{"formula": "Ti₂Si₃C₅", "sg": "R3m", "xc": "SCAN+rVV10", "remark": "doubtful: it includes the strain energy of another functional's geometry", "enthalpy of formation [eV atom⁻¹]": -0.3}
{"formula": "SrAgZn", "sg": "P4/nmm", "case": "with the lattice vectors of SrPtZn", "xc": "hybrid DFT (HSE06)", "density of states N(E) averaged over approximately EF ± 0.2 eV [states/eV per atom]": 0.541}
{"formula": "BeZn₃Se₄", "sg": "Pm", "case": "(010) plane strained biaxially by +1.6%", "xc": "DFT (r2SCAN)", "lowest ω_opt(Γ) (< 0 if imaginary) [cm-1]": 59.36, "orientationally averaged electronic relative permittivity εr,∞": 6.127, "long-wavelength refractive index n∞ averaged over polarisation directions": 2.475}
{"formula": "Ag₂B₂TeS₂Se", "sg": "C2", "case": "(001) plane strained biaxially by +2.4%", "xc": "PET-OMAD-S (machine-learned potential)", "strain energy per atom [meV atom⁻¹]": 6.273, "mean biaxial stress (tension positive) [GPa]": 2.170}
{"formula": "Mg2Cd3S5", "sg": "R3m", "xc": "DFT (PBEsol)", "theoretical Eg [eV]": 1.6}
{"formula": "GeSi₃", "sg": "R3m", "case": "(0001) plane strained biaxially by -1.6%", "xc": "vdW-DF3-opt1", "volume [Å^3/atom]": 20}
{"formula": "Sc2AlGaN4", "sg": "R3m", "xc": "DFT-LDA", "electron band mass [m₀]": 0.36}
{"formula": "MgZn₅CdSe₇", "sg": "Cm", "xc": "rev-vdW-DF2", "directionally averaged hole effective mass (harmonic mean) [m₀]": 0.267}
{"formula": "Sr₂Cu₂In", "sg": "Immm", "xc": "PET-OMat-S (machine-learned potential)", "lowest ω_opt(Γ) (< 0 if imaginary) [cm-1]": 73.28}
{"formula": "TaNb5In2", "sg": "I4/mmm", "xc": "DFT (r2SCAN)", "density of states N(E) averaged over approximately EF ± 0.2 eV [states/eV per atom]": 0.557}
{"formula": "MgHgPb₂P₄", "sg": "I4̄", "xc": "PBEsol+D3(BJ)", "theoretical Eg [eV]": 0.0}
{"formula": "MoReS₃Te", "sg": "P3m1", "xc": "HSE06+D3(BJ)", "enthalpy of formation [eV atom⁻¹]": -0.6}
{"formula": "CuHg₂GaSe₃S", "sg": "Cm", "xc": "DFT (PBEsol)", "isotropic shear modulus μ (Hill approximation) [GPa]": 20.85, "VRH-averaged elastic modulus E [GPa]": 56.25, "maximum zone-centre vibrational frequency of the computational cell [cm-1]": 301.3, "Hill-averaged Poisson ratio": 0.349, "longitudinal wave velocity of the polycrystalline aggregate [km s⁻¹]": 3.601, "transverse sound velocity vt of the polycrystalline aggregate [km s⁻¹]": 1.734}
{"formula": "SrCaMgBiSb", "sg": "Cmc2₁", "xc": "DFT (r2SCAN)", "density ρ [g/cm³]": 4.964, "average nearest-neighbor distance ⟨dNN⟩ [angstrom]": 3.058, "unit cell dimension a [angstrom]": 4.758, "lattice constant b [angstrom]": 18.33, "cell length c [angstrom]": 7.407, "mean distance d_avg of the 6 nearest atoms from the Bi site [angstrom]": 3.231}
{"formula": "scheelite-type CaMoO₄", "sg": "I4₁/a", "observed": "formation enthalpy = -1541.4 kJ/mol (single crystal, 298 K)", "xc": "DFT-LDA", "enthalpy of formation [eV atom⁻¹]": -2.9}
{"formula": "W₂InGaO₈", "sg": "Imm2", "case": "at p = 6 GPa", "xc": "LAK", "density of states N(E) averaged over approximately EF ± 0.4 eV [states/eV per atom]": 0.435}
{"formula": "TaNbAgCl₁₂", "sg": "P1", "xc": "DFT-LDA", "remark": "doubtful: the average over energy may be far from the value at the Fermi level itself, and can even change the other way", "density of states N(E) averaged over approximately EF ± 0.4 eV [states/eV per atom]": 0.216}
{"formula": "2H-InAs", "case": "(0001) plane strained biaxially by -4.5%", "observed": "InAs (wurtzite, P63mc): band gap = 0.44 eV (nanostructure, 300 K, polarized photocurrent spectroscopy)", "xc": "DFT (PBEsol)", "theoretical Eg [eV]": 0.0}
{"formula": "Cs₃RbI₄", "sg": "Cmmm", "case": "with the lattice vectors of Cs₃RbBr₄", "xc": "hybrid DFT (HSE06)", "theoretical Eg [eV]": 5.2}
{"formula": "In₆P₅As", "sg": "P4̄m2", "xc": "SCAN", "remark": "doubtful: it includes the strain energy of another functional's geometry", "enthalpy of formation [eV atom⁻¹]": -0.3}
{"formula": "Ca₃Mn₂O₅", "sg": "Immm", "xc": "hybrid DFT (HSE06)", "density of states N(E) averaged over approximately EF ± 0.2 eV [states/eV per atom]": 0.093, "spin polarization near EF [%]": 19.60, "maximum site-projected spin moment [Bohr magnetons]": 3.225}
{"formula": "CsRbAg₂S₂", "sg": "P4mm", "xc": "PBEsol+D4", "electron band mass [m₀]": 0.21}
{"formula": "Hf₂PSe₂", "sg": "R3̄m", "xc": "r2SCAN+D3(BJ)", "lowest ω_opt(Γ) (< 0 if imaginary) [cm-1]": 74.40}
{"formula": "Zn₂WO₄", "sg": "C2/c", "xc": "hybrid DFT (HSE06)", "theoretical Eg [eV]": 2.1}
{"formula": "Li9BiSb2", "sg": "Immm", "xc": "DFT (PBEsol)", "average distance d_avg from Bi to the 8 nearest atoms [angstrom]": 2.862}
{"formula": "rock-salt YN", "sg": "Fm3̄m", "case": "-1.5% axial strain in the [001] direction", "observed": "unstrained YN (Fm-3m): band gap = 1.5 eV", "xc": "HISS", "theoretical Eg [eV]": 1.5}
{"formula": "BiSb3S2Te4", "sg": "R3m", "xc": "r2SCAN+D3(BJ)-ATM", "volume [Å^3/atom]": 30}
{"formula": "TaNbMn", "sg": "Imma", "xc": "hybrid DFT (HSE06)", "remark": "doubtful", "volume [Å^3/atom]": 17}
{"formula": "SrLiAs", "sg": "P6₃/mmc", "xc": "hybrid DFT (HSE06)", "remark": "doubtful", "electron band mass [m₀]": 0.41}
{"formula": "Fe₃InAl₂", "sg": "P4/mmm", "xc": "DFT (r2SCAN)", "density of states N(E) averaged over approximately EF ± 0.2 eV [states/eV per atom]": 0.397, "spin polarization near EF [%]": -39.49, "maximum site-projected spin moment [Bohr magnetons]": 2.793}
{"formula": "TiFe₂Cr", "sg": "P4/mmm", "xc": "MACE-MPA-0 (machine-learned potential)", "elastic modulus C44 [GPa]": 96.79, "Hill-averaged Poisson ratio": 0.271, "longitudinal wave velocity of the polycrystalline aggregate [km s⁻¹]": 5.878, "transverse sound velocity vt of the polycrystalline aggregate [km s⁻¹]": 3.292, "Debye temperature derived from elastic moduli [K]": 472.8}
{"formula": "AlB2-type HfB₂", "xc": "DFT (PBEsol)", "density of states N(E) averaged over approximately EF ± 0.4 eV [states/eV per atom]": 0.097, "orientationally averaged unscreened plasma frequency [eV]": 4.732, "free-carrier plasma energy in the ab plane [eV]": 4.813, "c-axis unscreened plasma energy [eV]": 4.566, "⟨ρλ⟩ (orientational average) [10⁻¹⁶ Ω m²]": 21.63, "(ρλ)_ab [10⁻¹⁶ Ω m²]": 20.91}